Simulation summary

Task: estimate the HISS result for monoclinic Mg2Cd4S3Se3 (space group #8).
Answer: calculated E_g 1.76 eV

Q: What does DFT-PBEsol give for tetragonal AuCuGa2Se4 (space group #121)?
A: The K_0 is 68 GPa.

Q: What does DD-r²SCANH give for trigonal Sr2MgTe3 (space group #164)?
A: The calculated E_g is 2.92 eV.

Q: What does TM give for rhombohedral Pb3Sn2SeTe4 (space group #166)?
A: The average volume per atom is 31.7 A^3/atom.

Q: What does DFT-PBEsol give for In4P2AsSb (space group R3m)?
A: The lowest zone-center optical phonon frequency (negative if imaginary) is 30.02 cm-1, the average lattice thermal conductivity at 300 K is 10.30 W/m·K, the κ_L perpendicular to c at 300 K is 11.64 W/m·K and the mean phonon thermal conductivity κ_ph at 300 K, excluding phonon-isotope scattering is 10.33 W/m·K.

Task: estimate the DFT-PBEsol result for SrNiAuCd (space group R3m) (+4.5% biaxial strain in the (11-20) plane).
Answer: average volume per atom 24.0 A^3/atom

Q: What does DFT-PBEsol give for Zr2Se (space group P63/mmc) (remark: without LO-TO splitting)?
A: The highest phonon wavenumber at q = 0 (without LO–TO splitting) is 248 cm-1.

Task: estimate the DFT (LDA) result for hexagonal SrAg5 (space group #191).
Answer: average volume per atom 20.2 A^3/atom
In experiments on SrAg5 (P6/mmm), the volume is 21.47 Å³/atom (diffraction).

Task: estimate the BEEF-vdW result for In2GaAlAs4 (space group P-4m2) (on the lattice of In2GaAlSb4).
Answer: lowest zone-center optical phonon frequency (negative if imaginary) 47.91 cm-1

Task: estimate the PET-OMat-S+D3(BJ) (machine-learned potential) result for orthorhombic ordered AlP0.5Sb0.5 (space group #26) (-1% biaxial strain in the (001) plane).
Answer: average volume per atom 23.9 A^3/atom

Q: What does HSE03 give for orthorhombic In2Ga2N3As (space group #25)?
A: The average volume per atom is 15.9 A^3/atom.

Task: estimate the PBEsol+SOC result for hexagonal FeCo5 (space group #189).
Answer: net magnetization 1.69 μB/atom

Task: estimate the DFT-HSE06 result for orthorhombic EuRuIrGe2 (space group #22).
Answer: average volume per atom 18.6 A^3/atom

Q: What does r²SCAN+rVV10 give for trigonal ZrNb2Te6 (space group #162)?
A: The K_0 is 34 GPa.

Task: estimate the OFR2 result for rhombohedral V2PdN (space group #160).
Answer: ΔE_f -0.83 eV/atom

Task: estimate the DFT-r2SCAN result for Zn5Se4Te (space group Imm2).
Answer: K_0 61 GPa

Task: estimate the MACE-MPA-0 (machine-learned potential) result for orthorhombic Cs3H2F (space group #71) (at 1.5 GPa).
Answer: average volume per atom 28.5 A^3/atom

Q: What does AM05 give for Sc2Si3Ge (space group R-3m) (on the lattice of Sc2Al3Ge) (remark: doubtful)?
A: The N(E) within ~0.2 eV of E_F is 0.910 states/eV per atom.

Q: What does WC give for monoclinic ordered Hf0.5Zr0.5S1.5Se0.5 (space group #6) (remark: doubtful)?
A: The m_e* is 0.59 m_e.

Q: What does DFT-r2SCAN give for ZnCd3Se2Te2 (space group Cmm2)?
A: The average volume per atom is 30.2 A^3/atom.

Q: What does WC give for La2InSi (space group P4/mmm)?
A: The N(E) within ~0.2 eV of E_F is 0.687 states/eV per atom and the mean magnitude of the group velocity on the Fermi surface is 3.766 10⁵ m/s.

Task: estimate the DFT-r2SCAN result for Nb3CuAu2Zn6 (space group Cmmm).
Answer: ΔE_f -0.16 eV/atom

Q: What does mBEEF give for 2H-NbSe2 (space group #194) (+1.5% biaxial strain in the (0001) plane)?
A: The N(E) within ~0.2 eV of E_F is 0.973 states/eV per atom.

Task: estimate the OFR2 result for YAuSi (space group P-62m).
Answer: N(E) within ~0.2 eV of E_F 0.172 states/eV per atom